Calculated properties

ordered Ga0.2Al0.8Sb (Imm2, No. 44), (100) slab, 6.5 Å slab by DFT-r2SCAN -> valence band maximum below the vacuum level 5.08 eV
InScO3 (R3c, No. 161), (11-20) slab, 10.8 Å slab by DFT-PBE -> valence band maximum below the vacuum level 6.68 eV
PbCdSSe (R3m), (11-20) surface, 8.1 Å film by HSE06@PBE -> valence band maximum below the vacuum level 5.28 eV
orthorhombic GeSe, isolated sheet, 3-layer slab by DFT (LDA) -> valence band maximum below the vacuum level 4.94 eV; vs experiment: GeSe (orthorhombic (GeS-type, Pnma)): ionisation energy = 5.47 eV (photoemission)
zinc-blende AlAs (F-43m), (110) surface, 18.2 Å film by DFT-PBEsol -> valence band maximum below the vacuum level 5.35 eV; vs experiment: AlAs (F-43m): ionisation energy = 6 eV
CdSiCTe (P3m1, No. 156), (11-20) slab, 5.8 Å slab by DFT-PBE -> valence band maximum below the vacuum level 4.38 eV
tetragonal ZrO2, (100) slab, 3.6 Å slab by DFT (LDA) -> valence band maximum below the vacuum level 6.36 eV
GaAl2As3 (I-4m2, No. 119), (100) slab, 4.0 Å slab by DFT (LDA) -> valence band maximum below the vacuum level 5.57 eV
LuF3 (P-3m1, No. 164), (10-10) slab, 16.5 Å slab by PW91 -> valence band maximum below the vacuum level 8.52 eV
Al2NP (P3m1, No. 156), (11-20) slab, 5.2 Å slab by DFT-PBE -> valence band maximum below the vacuum level 5.36 eV
ordered Ga0.5Al0.5As0.5Sb0.5 (P3m1, No. 156), (11-20) slab, 8.5 Å slab by HSEsol -> valence band maximum below the vacuum level 5.52 eV
HfO2 (Pbca), (001) surface, 15.2 Å film by DFT-PBE -> valence band maximum below the vacuum level 7.23 eV
Bi2InSbTe6, neutral Sb-on-Bi antisite (site 1 of 2) in a sheet, 20-atom cell by HSE06@PBE (remark: doubtful) -> valence band maximum below the vacuum level 5.39 eV
cubic Li2S, (110) slab, 4.0 Å slab by rSCAN -> valence band maximum below the vacuum level 5.50 eV
zircon-type LaVO4, (110) slab, 10.5 Å slab by DFT-PBEsol -> valence band maximum below the vacuum level 7.20 eV
AlYO3 (P3m1, No. 156), (11-20) slab, 9.9 Å slab by DFT-PBE -> valence band maximum below the vacuum level 4.64 eV
cubic CsI, (110) slab, 13.2 Å slab by PBE+rVV10L -> valence band maximum below the vacuum level 4.97 eV; vs experiment: CsI (Pm-3m): ionisation energy = 6.4 eV (photoemission threshold)
Sb2Se2Te (R3m, No. 160), isolated sheet, 2-layer slab by rev-vdW-DF2 (remark: doubtful) -> valence band maximum below the vacuum level 5.67 eV
InGaSbAs (P3m1), (11-20) surface, 4.2 Å film by DFT (LDA) -> valence band maximum below the vacuum level 5.39 eV
hexagonal GdCl3, (0001) slab, 8.1 Å slab by DFT-PBE -> valence band maximum below the vacuum level 7.18 eV
NaBiS2 (R-3m), (11-20) surface, 8.1 Å film by revPBE+D3(BJ) -> valence band maximum below the vacuum level 4.65 eV
chalcopyrite CuAlS2, (110) slab, 3.8 Å slab by DFT (LDA) -> valence band maximum below the vacuum level 6.01 eV
α-SnSe (Pnma, No. 62), isolated sheet, 4-layer slab by DFT (LDA) -> valence band maximum below the vacuum level 4.60 eV; vs experiment: SnSe (orthorhombic (GeS-type, Pnma)): ionisation energy = 4.92 eV ((100) face, XPS secondary cut-off)
β-GaAlO3, (100) slab, 11.8 Å slab by DFT-PBE -> valence band maximum below the vacuum level 6.81 eV